SevenNet-l3i5 (machine-learned potential) predicts that MgLa2HfO6 (space group R-3) has a volume of 13.3 Å³ per atom. r²SCAN+rVV10 gives cubic TiNbVW (space group F-43m, #216) a density of states within about 0.2 eV of the Fermi level of 1.592 states/eV per atom and a mean Fermi velocity of 3.895 10⁵ m/s. r²SCAN gives CuSbTe (space group C2/c) a lowest optical phonon at the zone centre (negative if imaginary) of 40.89 cm⁻¹. PBEsol+D3 gives monoclinic Ga₂SeS (space group Cm, #8) (remark: doubtful: it includes the strain energy of another functional's geometry) a formation energy of -0.58 eV per atom. GGA-PBEsol gives MgTl2SiTe4 (space group I-42m) (-1.5% uniaxial strain along [100]) an energy relative to the unstrained cell of 0.604 meV/atom and a uniaxial stress, positive in tension of -0.433 GPa. PET-OMAD-S (machine-learned potential) gives tetragonal NiCu₂ (space group I4/mmm, #139) (uniaxial [110] strain of -2.4%) an energy relative to the unstrained cell of 1.609 meV/atom and a uniaxial stress, positive in tension of -1.869 GPa. GW (G₀W₀@HSE06) predicts that tetragonal BeCd₃Te₄ (space group I-42m, #121) has a computed band gap of 2.37 eV. vdW-DF2 gives orthorhombic MgCdZn₂O₄ (space group Cmmm, #65) (remark: doubtful) a hole mass (harmonic mean over directions) of 0.948 m_e. GGA-PBEsol predicts that tetragonal Ba₃Sc₂Cu₂O₅S₂ (space group I4/mmm, #139) (uniaxial [001] strain of -2.25%) has an energy relative to the unstrained cell of 1.942 meV/atom and a uniaxial stress, positive in tension of -1.711 GPa. GLLB-SC gives ZrRuAl2 (space group F-43m) a computed band gap of 0.50 eV. HSE gives cubic BaSi₂ (uniaxial [001] strain of +1%) a computed smallest direct gap of 0.365 eV, an energy relative to the unstrained cell of 0.573 meV/atom and a uniaxial stress, positive in tension of 0.721 GPa. Experimentally, BaSi2 (Pnma) has a smallest direct gap of 1.39 eV (film, 500 nm, 295 K, direct absorption edge from photocurrent spectrum). r²SCAN predicts that Ti2LiAl3 (space group Cmmm) (on the lattice of Ti2ZnAl3) has a density of states within about 0.2 eV of the Fermi level of 0.480 states/eV per atom, a Drude plasma energy (mean over directions) of 3.438 eV and a resistivity times mean free path, ρλ (mean over directions) of 17.21 10⁻¹⁶ Ω m². HSE predicts that Sn2Pb2SSe2Te (space group Pmm2) has a volume of 29.9 Å³ per atom. GGA-PBEsol gives trigonal Ba₂ZnF₆ (space group P-3m1, #164) a static dielectric constant of 16.2. HSE predicts that tetragonal Ba₂SH₂ (space group I4/mmm, #139) has a computed band gap of 3.31 eV. MS-B86bl gives monoclinic AlGaV₂O₈ (space group C2/m, #12) (remark: doubtful) a mean electron effective mass of 4.22 electron masses. MACE-MPA-0 (machine-learned potential) gives cubic Mo₃Ag (space group Pm-3n, #223) a formation energy of 0.37 eV per atom. GGA-PBEsol gives tetragonal Hf₂IrPtCu₂Al₂ (space group P-4m2, #115) (remark: without LO-TO splitting) a highest zone-center phonon frequency of 286 cm⁻¹. rVV10 gives monoclinic Mg₂HgI₆ (space group C2/m, #12) a volume of 35.8 Å³ per atom. PBEsol+D3 gives orthorhombic RbAgGaF₅ (space group Pmmm, #47) a volume of 16.5 Å³ per atom. r²SCAN predicts that rhombohedral Ti₂Hf₅C₇ (space group R3m, #160) has a formation energy of -0.51 eV per atom. rVV10 predicts that monoclinic In₃AsS₂Se₄ (space group Cm, #8) has a formation energy of -0.44 eV per atom. HSE predicts that rhombohedral RbMgZnBO₃Br₂ (space group R3, #146) has a density of 3.014 g/cm³, a mean distance to the nearest neighbour of 1.974 Å, a lattice constant a of 4.991 Å, a lattice constant c of 30.18 Å and a mean distance from the Rb site to its 6 nearest neighbours of 3.428 Å. rev-vdW-DF2 gives orthorhombic Pt₃Mg (space group Cmmm, #65) a volume of 15.4 Å³ per atom. As measured, Pt3Mg (P4/mmm) has a volume of 14.00 Å³/atom (diffraction). LDA predicts that Sr2SnF8 (space group C2/m) has a computed band gap of 4.70 eV. r²SCAN gives Si2N2O (space group Cc) a density of 2.964 g/cm³, a mean distance to the nearest neighbour of 1.675 Å, a lattice constant a of 9.316 Å, a lattice constant b of 5.136 Å, a lattice constant c of 5.547 Å and a β of the conventional cell of 122.2 °. In experiments on Si2N2O (sinoite, Cmc21), the density is 2.84 g/cm³ (calculated from X-ray cell). Stillinger-Weber (force field) gives Zn2Cd3S3Te2 (space group C2) a volume of 26.0 Å³ per atom. HSE predicts that cubic BaTiO₃ has a lattice constant a of 3.977 Å, a density of 6.156 g/cm³, a mean distance to the nearest neighbour of 2.153 Å and a mean distance from Ti to its 6 nearest neighbours of 1.988 Å. Experimentally, it has a = 4.012 Å (cubic perovskite, above 200 C) and a density of 6.017 g/cm³ (cubic, above 393 K). r²SCAN gives Ba3InN3 (space group P63/m) (on the lattice of Ba3GaN3) a mean distance to the nearest neighbour of 2.368 Å and a mean distance from the In site to its 3 nearest neighbours of 2.105 Å. HSE predicts that rhombohedral AgAlS₂ (space group R-3m, #166) has a computed band gap of 2.68 eV. When AgAlS2 (I-42d) is measured, the band gap is 3.13 eV (single crystal, room-temperature gap). r²SCAN predicts that Cu (space group R-3m) has a bulk modulus of 162 GPa. Measurements on Cu (fcc, Fm-3m) find a bulk modulus of 142 GPa. r²SCAN gives MnFeZn4 (space group P4/mmm) (+1.6% uniaxial strain along [100]) a lattice constant c of 10.99 Å, a density of 7.525 g/cm³, a mean distance to the nearest neighbour of 2.651 Å, a shortest distance from Mn to its first shell of neighbours of 2.697 Å, a longest distance from Mn to its first shell of neighbours of 2.754 Å and a mean transverse strain of -0.499 %.